When cubic Zn6TiO8 [Fm-3m] is calculated with DSH, the calculated bandgap is 4.36 eV.

When TlTeS [P1] (+1.5% biaxial strain in the (001) plane) is calculated with hybrid DFT (HSE06), the calculated bandgap is 1.67 eV.

When orthorhombic BaMgAu2Sn [F222] is calculated with hybrid DFT (HSE06), the calculated bandgap is 0.00 eV.

We ran TPSS on cubic LaScGa2 [Fm-3m] and found that its calculated bandgap is 0.00 eV.

We ran hybrid DFT (HSE06) on Na2Cu2TiTe4 [C2/m] and found that its calculated bandgap is 0.00 eV.

We ran OFR2 on rhombohedral InGa3AsBi3 [R3m] (keeping the InGa3AsSb3 lattice) and found that its calculated bandgap is 0.00 eV.

When tetragonal Mg2AgGaS4 [I-42m] is calculated with hybrid DFT (HSE06), the calculated bandgap is 3.29 eV.

We ran hybrid DFT (HSE06) on tetragonal AgZnVO4 [I-4] (-0.8% (100) biaxial strain) and found that its calculated bandgap is 3.97 eV.

When tetragonal CaRuO4 [I4_1/a] (-1% (001) biaxial strain) is calculated with r2SCAN+rVV10, the calculated bandgap is 0.74 eV.

We ran SCAN0 on trigonal AlBP2 [P3m1] (+2% strain applied along the [11-20] axis) and found that its calculated bandgap is 1.94 eV.

When unstrained InSe (P-6m2) is measured, the band gap is 1.31 eV (4 K, near-band-edge photoluminescence peak). We ran r2SCANh on ε-InSe [P-6m2] (+1.2% (0001) biaxial strain) and found that its calculated bandgap is 1.04 eV.

When KNa2CaH5 [Immm] is calculated with PBE0-1/3, the calculated bandgap is 5.19 eV.

When rhombohedral Sr2AuP [R-3m] is calculated with hybrid DFT (HSE06), the calculated bandgap is 0.84 eV.

We ran DFT (r2SCAN) on SrO2 [C2/c] and found that its calculated bandgap is 3.46 eV.

We ran hybrid DFT (HSE06) on tetragonal Cs2TaOI4Br [I4mm] and found that its calculated bandgap is 2.11 eV.

When CuCl3 [C2/m] (-2.4% uniaxial strain along [001]) is calculated with HISS, the calculated bandgap is 1.93 eV.

We ran hybrid DFT (HSE06) on tetragonal SrLa2Hg3 [P4/mmm] and found that its calculated bandgap is 0.00 eV.

We ran HSE12s on orthorhombic Sc2Ni2Si [Immm] ((001)-plane biaxial strain: -2.25%, cell clamped out of plane) and found that its calculated bandgap is 0.00 eV.

When rhombohedral Sr2AgO2Cl [R-3m] is calculated with hybrid DFT (HSE06), the calculated bandgap is 4.23 eV.

We ran DFT (r2SCAN) on monoclinic SrCa2In2As4 [C2/m] and found that its calculated bandgap is 0.66 eV.

Measurements on unstrained Cu2GeS3 (Cc) find a band gap of 1.65 eV (powder, 295 K, quantum-efficiency edge). When trigonal Cu2GeS3 [P31m] (keeping the Cu2GeSe3 lattice) is calculated with hybrid DFT (HSE06), the calculated bandgap is 0.00 eV.

We ran hybrid DFT (HSE06) on tetragonal MnAl [P4/mmm] (under an applied pressure of 10 GPa) and found that its calculated bandgap is 0.00 eV.

We ran DFT (LDA) on tetragonal B2PAs [I-42d] and found that its calculated bandgap is 1.22 eV.

When rhombohedral VFe4AlSi2 [R-3m] (-0.75% (10-10) biaxial strain) is calculated with HISS, the calculated bandgap is 1.72 eV.